DFT results

compound & symmetry & system & experimental value & method & remark & volume [Å³/atom] \\
\hline
NiPd & Pm$\bar{3}$m & at 1.5 GPa & - & r2SCAN & - & 12.9 \\
sodium ferrate & Cmcm & -0.8% biaxial strain in the (001) plane & - & PBE & - & 14.1 \\
Ta$_{3}$WHfC$_{5}$ & Imm2 & - & - & PET-MAD-S 1.6 (machine-learned potential) & - & 11.2 \\
ordered Hf$_{0.5}$Zr$_{0.5}$C & Cm & - & - & PBE & - & 12.8 \\
TiFe & Pm$\bar{3}$m & +3.6% biaxial strain in the (001) plane & unstrained TiFe (Pm-3m): volume = 13.18 Å³/atom (diffraction) & PET-OMat-S (machine-learned potential) & - & 13.6 \\
ordered Sn$_{0.25}$Si$_{0.25}$Ge$_{0.5}$ & Pmm2 & - & - & PBEsol & - & 19.7 \\
C$_{7}$Si & P3m1 & - & - & r2SCAN & - & 6.8 \\
AlGaP2 & P3m1 & +1% biaxial strain in the (0001) plane & - & GFN1-xTB (tight binding) & - & 22.3 \\
HfSnO4 & R-3m & at 7.5 GPa & - & PET-MAD-S 1.6 (machine-learned potential) & - & 10.5 \\
HfZr$_{2}$N$_{3}$ & P$\bar{3}$m1 & - & - & optB88-vdW & - & 12.0 \\
RhCo & P-6m2 & - & - & PBEsol & - & 12.3 \\
spinel cobalt rhodite & - & -2.25% biaxial strain in the (001) plane & - & PBE & - & 11.0 \\
As2SiO5 & Cmc21 & - & - & AM05 & doubtful: it relaxed to a cell whose proportions differ from the given one's by over 8% & 13.2 \\
Pb2Sn4S3Se3 & Pm & -1% uniaxial strain along [001] & - & PBE & - & 27.2 \\
β-indium monoselenide & - & - & - & r²SCAN+D3(BJ)-ATM & - & 29.9 \\
Hg3S2Te & P3m1 & - & - & PBE & - & 30.0 \\
wurtzite GaN & P63mc & - & volume = 11.52 Å³/atom (diffraction) & PET-OMat-S (machine-learned potential) & - & 11.8 \\
AgCu$_{3}$Ni$_{2}$Sn$_{2}$ & Amm2 & at 4 GPa & - & PBE & - & 14.4 \\
MgNiO2 & R-3m & - & - & PBEsol & - & 9.1 \\
cadmium oxide & Fm$\bar{3}$m & - & volume = 12.94 Å³/atom (diffraction) & PBE+U & - & 13.6 \\
PbGeTi2O6 & I4mm & -2% biaxial strain in the (001) plane & - & PET-OMat-S (machine-learned potential) & - & 13.9 \\
ZrW2Mo & P2/m & at 5 GPa & - & MACE-MPA-0 (machine-learned potential) & - & 16.9 \\
Fe2PdNiB4 & Pm & - & - & LDA & - & 8.1 \\
B20 cobalt monosilicide & P2$_{1}$3 & +0.8% biaxial strain in the (111) plane & - & GFN1-xTB (tight binding) & - & 11.6 \\
Zr6C5 & C2/m & - & - & r2SCAN & doubtful & 14.4 \\
HfTaSi$_{4}$ & F222 & - & - & PET-OMat-S (machine-learned potential) & - & 15.4 \\
CaNbO$_{3}$ & Pm$\bar{3}$m & at 20 GPa & - & PET-MAD-S 1.6 (machine-learned potential) & - & 11.7 \\
α-gallium(III) oxide & R$\bar{3}$c & +2.4% uniaxial strain along [0001] & unstrained Ga2O3 (C2/m): volume = 10.44 Å³/atom (273 K, diffraction) & GFN1-xTB (tight binding) & - & 10.6 \\
Ti$_{3}$NbC$_{4}$ & P$\bar{4}$3m & +1% uniaxial strain along [110] & - & LDA & - & 12.8 \\
ordered AlP$_{0.5}$As$_{0.5}$ & R3m & -1.5% uniaxial strain along [1-100] & - & GFN1-xTB (tight binding) & - & 21.3 \\
ordered Hf$_{0.5}$Ti$_{1.5}$NbN$_{3}$ & P3m1 & at 2 GPa & - & PBEsol & - & 10.0 \\
Ta$_{4}$B$_{3}$ & R3m & - & - & PET-OMAD-S (machine-learned potential) & - & 13.1 \\